Simulation summary

crystal  space group  system  lab value  theory  work function [eV]
(11-23)-oriented TaSm2C2N surface  P-3m1  -  -  r2SCAN  2.2
(015)-oriented Th2NiN3 surface  Immm  -  -  r2SCAN+rVV10  2.6
(110)-oriented CoCaSi2 surface  Cmcm  NM calculation  -  r2SCAN  2.9
(10-14)-oriented Al3C surface  R-3m  -  -  r2SCAN+rVV10  4.0
CaNi3B2  P6/mmm  (21-30) surface, no spin  -  PBEsol  3.5
(001)-oriented Ag2RuTi2 surface  I4/mmm  -  -  r2SCAN  4.0
Y2C electride  R-3m  (10-14) surface  Y2C (R-3m): work function 2.9 eV (polycrystal, photoelectron spectroscopy)  r2SCAN+rVV10  2.8
Sm2SnSb  R-3m  (10-17) surface  -  r2SCAN  3.6
(110)-oriented Ni4B3 surface  C2/c  NM calculation  -  r2SCAN  5.0
(103)-oriented PdCo2 surface  I4/mmm  -  -  r2SCAN  4.8
(112)-oriented Pd2NiSi3 surface  Pnma  NM calculation  -  r2SCAN  4.6
(0001)-oriented Al2Ta4C3 surface  P-3m1  -  -  r2SCAN  4.4
(103)-oriented Al2SrGe2 surface  I4/mmm  -  -  r2SCAN  3.7
(001)-oriented TaSiAs surface  P4/nmm  -  -  r2SCAN  4.7
Zr6GeSb  P-4  (310) surface  -  r2SCAN  3.5
(111)-oriented Be2CuCo surface  P4/mmm  -  -  r2SCAN  5.0
Au7Zn  I4/mmm  (114) surface  -  r2SCAN  5.1
(001)-oriented WTaN surface  P4/nmm  -  -  r2SCAN  2.6
(11-20)-oriented Cu2Ni3Sc surface  R3m  NM calculation  -  r2SCAN  4.1
Mo2N3  P63/mcm  (10-12) surface  -  r2SCAN  4.9
(10-12)-oriented MnLiSe2 surface  P-3m1  -  -  r2SCAN  4.8
TaW2Pd  P4/nmm  (001) surface  -  r2SCAN  4.9
(10-12)-oriented Ac2BaGeSe2 surface  P-3m1  -  -  r2SCAN+rVV10  3.1
(0001)-oriented Ni6As7 surface  P-6m2  NM calculation  -  r2SCAN  5.1
Sc2GaTe  P21/m  (001) surface  -  r2SCAN  4.2
(11-23)-oriented hexagonal InNi2 surface  P63/mmc  NM calculation  -  r2SCAN  4.4
(100)-oriented Ac2NTe surface  P4/nmm  -  -  r2SCAN  2.5
(10-11)-oriented GdLa surface  P63/mmc  -  -  r2SCAN  3.0
(10-10)-oriented Zr4HgN3 surface  P63/mmc  -  -  PBEsol  3.3
(331)-oriented BeCo2W surface  Fm-3m  -  -  r2SCAN  4.9
(100)-oriented Pd3Ge surface  Pnma  -  -  r2SCAN  4.8
(11-20)-oriented W8C7 surface  P-6m2  -  -  r2SCAN  5.1